Computed values

compound	symmetry	case	functional	remark	result	lab value
Na2ZnSnO4	P2/m	-	HSE06	-	computed smallest direct band-gap energy E_g,dir 3.46 eV	-
MgHgTe2	P-4m2	-	r2SCAN	-	r2SCAN-calculated ε_inf 7.91	-
ScHo3O6	Ia-3	-	r2SCAN	4f moments left out	total magnetic moment per atom 0.00 μB per atom	-
Cu2GeSe2S	Imm2	-	r2SCAN	-	shear modulus G 30 GPa; E-modulus 79 GPa	-
Sc3BiS6	P21/m	temperature: 300	HSE06	-	component of the lattice thermal conductivity tensor along c at room temperature (DFT-HSE06, BTE) 1.42 W/mK	-
CrO5P	P4/n	-	PBEsol, on the structure from r2SCAN+rVV10, of the electrons alone, at long wavelengths	-	refractive index n (PBEsol) 2.295; PBEsol-calculated refractive-index anisotropy Δn 0.392	-
Ag2KAsO4	I-42m	-	r2SCAN+rVV10	-	V/N 15.0 Å^3/atom	volume = 15.42 Å³/atom (293 K, diffraction)
AlAg2BSe4	I-4	-	r2SCAN	-	bulk elastic modulus 68 GPa	-
Pd4Se	P-421c	-	r2SCAN+rVV10	-	E_form -0.18 eV per atom	-
NbBr4	C2/m	-	r2SCAN+rVV10	-	highest principal lattice thermal conductivity (LTC) at room temperature from an r2SCAN phonon BTE calculation 4.39 W/mK	-
Pt7Mn3 (100)	C2/m	-	r2SCAN	-	surface energy γ 1.76 J m⁻²	-
ZnIr2Pu2	Immm	-	r2SCAN	-	crystal density 15.51 g cm⁻³; E_compound − E_competing phases 3 meV/atom; cohesive energy of the solid 5.08 eV per atom; Fermi-level density of states 1.29 per eV per atom	-